First-principles data

Q: What does HSE06 give for Zn3S2Se [P63mc]?
A: The computed min. direct gap is 2.850 eV.

Task: estimate the M06-2X result for monoclinic GaAl$_{7}$P$_{2}$As$_{6}$ [Pm] (+2% biaxial strain in (100), no Poisson relaxation).
Answer: computed min. direct gap 4.126 eV

Task: estimate the HSE06 result for monoclinic BaMg$_{2}$Si$_{2}$O$_{7}$ [C2/c].
Answer: computed min. direct gap 6.508 eV

Q: What does DSH give for monoclinic cadmium metaniobate (CdNb$_{2}$O$_{6}$) [C2/m] ((001) in-plane biaxial strain of -1.2%)?
A: The computed min. direct gap is 5.934 eV and the median photon energy hν for optical transitions is 10.27 eV.

Task: estimate the HSE06 result for zircon-type LuVO4 [I41/amd] (+1% uniaxial strain along [110]).
Answer: computed min. direct gap 4.446 eV
Measurements on unstrained LuVO4 (I41/amd) find a band gap of 3.76 eV (optical absorption).

Task: estimate the HSE06 result for triclinic Ba$_{4}$C$_{2}$N$_{4}$Br$_{2}$ICl [P1].
Answer: computed min. direct gap 4.995 eV

Q: What does rSCAN give for BeCd3S4 [I-42m] (+2% uniaxial strain along [110])?
A: The computed min. direct gap is 2.026 eV.

Q: What does HSE06 give for alpha-calcium fluoride (ε_[111] = +0.5%, uniaxial)?
A: The computed min. direct gap is 9.599 eV, the hole effective mass m$_{h}$* harmonically averaged over directions is 1.952 m0, the ΔE vs. the undeformed cell is 0.092 meV per atom and the uniaxial stress (+ tensile, − compressive) is 0.425 GPa.
Experiment gives unstrained CaF2 (fluorite, Fm-3m) a smallest direct gap of 11.7 eV (single crystal, Γ15-Γ1 interband transition, above exciton peak, reflection spectra).